Calculated properties

crystal, space group, system, functional, remark, result, experiment
BaZrO3, I4/mcm, +4.5% shear strain between [100] and [001], GW (G0W0@r2SCAN), -, calculated smallest direct gap 4.825 eV; median energy of the optical transitions 10.02 eV, "unstrained BaZrO3 (cubic perovskite, Pm-3m): smallest direct gap = 4.86 eV (UV-visible transmittance)"
Pb₆SiO₈, F4̄3m, cell parameters taken from Sn₆SiO₈, GGA-PBEsol, -, calculated smallest direct gap 2.063 eV, -
SbPbF7, P-1, -, HSE06, -, calculated smallest direct gap 5.588 eV; hole mass (harmonic mean over directions) 2.932 m_e, -
C₇H₇NO₂Te₄, P2₁/c, -, r2SCAN+rVV10, -, calculated smallest direct gap 0.935 eV, -
ordered Sc₀.₅Al₀.₅N, R3̄m, -, HSE06, -, calculated smallest direct gap 3.881 eV, -
C₂HI₅, Pnma, at a pressure of 1.5 GPa, mTASK, -, calculated smallest direct gap 1.910 eV, -
SnSi₅Ge₆, C222, -, LDA, -, calculated smallest direct gap 0.373 eV, -
La3Y2LuO9, P3m1, -, GGA-PBEsol, -, calculated smallest direct gap 3.512 eV, -
In₄Al₂P₃Sb₂As, R3, -, r²SCAN, -, calculated smallest direct gap 0.247 eV, -
CaWO₄, I4₁/a, -, vdW-DF3-opt1, -, calculated smallest direct gap 4.055 eV, -
Bi₂AlS₄I, C2/m, biaxially strained by -1% in the (001) plane, HSE06, -, calculated smallest direct gap 2.075 eV; median energy of the optical transitions 4.758 eV, -
Na₂SnBrI₃, I4mm, -, GGA-PBEsol, -, calculated smallest direct gap 0.785 eV, -
PtSe₂O₈, C2/m, cell parameters taken from PtS₂O₈, HSE06, -, calculated smallest direct gap 3.694 eV, -
SnPbGe4Si10, Amm2, "+1.5% biaxial strain in the (010) plane, other dimensions held", GLLB-SC, -, calculated smallest direct gap 0.660 eV, -
ZrSeS, P4̄m2, "under uniaxial strain of +1% in the [100] direction, other dimensions fixed", r²SCAN, -, calculated smallest direct gap 0.372 eV, -
Cu₂HgIn₂Se₅, Cm, -, HSE06, -, calculated smallest direct gap 0.401 eV, -
CO₂, P4₂/mnm, at a pressure of 2 GPa, LDA, -, calculated smallest direct gap 7.022 eV, -
BaPtS₃, P6₃/mmc, -, PBE0, -, calculated smallest direct gap 2.503 eV, -
CsAgS3, C2/c, +1% biaxial strain in the (001) plane, HSE06, -, "calculated smallest direct gap 2.784 eV; hole mass (harmonic mean over directions) 4.239 m_e; energy relative to the unstrained cell 0.124 meV/atom; mean in-plane stress, positive in tension 0.122 GPa", -
stannite Cu2ZnSiTe4, I-42m, +3% biaxial strain in the (110) plane, evGW0@r2SCAN, -, calculated smallest direct gap 0.649 eV, "unstrained Cu2ZnSiTe4 (stannite, I-42m): band gap = 1.47 eV (300 K, direct)"
GaScO₃, Cmcm, cell parameters taken from GaAlO₃, HSE06, -, calculated smallest direct gap 5.265 eV, -
RbKNaP, P6₃mc, -, sX-LDA, -, calculated smallest direct gap 0.447 eV, -
ordered LiIn₀.₅Ga₀.₅S₂, I4̄2m, -, LMBJ, -, calculated smallest direct gap 3.375 eV, -
KIrSe₂, R3̄m, -, GW (G0W0@HSE06), -, calculated smallest direct gap 2.221 eV, -
Ga₂TeSe₄, I4/m, -1% [001] uniaxial strain, HSE06, -, "calculated smallest direct gap 2.561 eV; hole mass (harmonic mean over directions) 1.047 m_e; energy relative to the unstrained cell 0.639 meV/atom; uniaxial stress, positive in tension -0.740 GPa", -
ordered Mg₀.₂Zn₀.₈Se₀.₈Te₀.₂, Imm2, biaxially strained by -2.4% in the (001) plane, GGA-PBEsol, -, calculated smallest direct gap 1.073 eV, -
ordered TiRhAs₀.₂₅P₀.₇₅, P4̄3m, -, HSE06, -, calculated smallest direct gap 1.695 eV; median energy of the optical transitions 4.645 eV, -
NbSe₂Cl₂, -, "two-dimensional structure, +1% in-plane uniaxial strain perpendicular to the shortest lattice vector", r²SCAN, -, calculated smallest direct gap 1.362 eV, -
C8H20Cu2I2N4S4, P-1, "+1.5% biaxial strain in the (010) plane, other dimensions held", SOGGA, -, calculated smallest direct gap 2.025 eV, -
C₁₆H₄₈Ge₄Ga₂P₂, P1̄, -, evGW0@r2SCAN, -, calculated smallest direct gap 6.448 eV, -
Pb₃CdS₂Se₂, R3m, biaxially strained by -2.25% in the (112̄0) plane, r²SCAN, -, calculated smallest direct gap 0.790 eV, -
In₃Al₄AsSb₆, R3m, -, r²SCAN, doubtful: the gap is so narrow that the bands may be crossed or inverted, calculated smallest direct gap 0.132 eV, -